Crystal & Space group & System & expt. & Functional & Remark & Result \\
\hline
Li2Co12As7 & P-6 & - & - & DFT (PBE) & - & magnetic moment 0.08 μB/atom \\
h-boron nitride & #194 & +1.8% shear strain between [1-100] and [11-20] & - & GFN1-xTB (tight binding) & - & electron effective mass 0.71 m_e \\
Sn$_{2}$GeSi$_{3}$N$_{8}$ & #5 & +1.6% biaxial strain in the (001) plane & - & HSE06@PBE & - & calculated smallest direct gap 2.988 eV \\
MgTi & #166 & on the lattice of MgHf & - & PET-OMat-S (machine-learned potential) & - & lowest optical phonon at the zone centre (negative if imaginary) 104.5 cm⁻¹ \\
β′-NbRu & - & at 3 GPa & NbRu (P4/mmm) at ambient pressure: volume 15.88 Å³/atom (diffraction) & DFT (PBEsol) & - & volume 15.3 Å³/atom \\
SiO$_{2}$ (silica) & #141 & - & SiO2 (quartz, P3121): band gap 9.0 eV (approximate) & HSE06@PBE & - & calculated band gap 7.84 eV \\
Cs$_{3}$MgFe$_{2}$F$_{9}$ & #194 & - & - & r2SCAN meta-GGA & - & magnetic moment 0.00 μB/atom \\
Hg$_{2}$SeTe & #166 & - & - & vdW-DF & - & formation energy -0.12 eV/atom \\
B$_{7}$N$_{4}$P$_{3}$ & #160 & - & - & DFT (PBE) & - & density of states within about 0.4 eV of the Fermi level 0.039 states/eV per atom \\
ZrO2 & Pca21 & -0.5% biaxial strain in the (001) plane & - & DFT (PBEsol) & doubtful & electron effective mass 1.23 m_e \\
ScInN2 & P3m1 & - & - & GW (G0W0 from PBE) & - & calculated band gap 1.98 eV \\
In$_{4}$P$_{3}$As & #38 & - & - & DFT-LDA & - & formation energy -0.21 eV/atom \\
Hg6S2SeTe3 & Cm & - & - & Stillinger-Weber (force field) & - & shear modulus (Hill average) 16.74 GPa; Young's modulus (Hill average) 45.19 GPa \\
alpha-gallium oxide & - & +0.8% biaxial strain in the (0001) plane & - & DFT (PBEsol) & - & hole mass (harmonic mean over directions) 1.436 m_e; energy relative to the unstrained cell 1.656 meV/atom; mean in-plane stress, positive in tension 3.638 GPa \\
K$_{3}$LiO$_{2}$ & #224 & at 4 GPa & - & HSE06@PBE & - & calculated smallest direct gap 3.387 eV \\
NiV2O6 & P-1 & -1% uniaxial strain along [001] & - & PET-OMat-S (machine-learned potential) & - & energy relative to the unstrained cell 0.474 meV/atom; uniaxial stress, positive in tension -1.330 GPa \\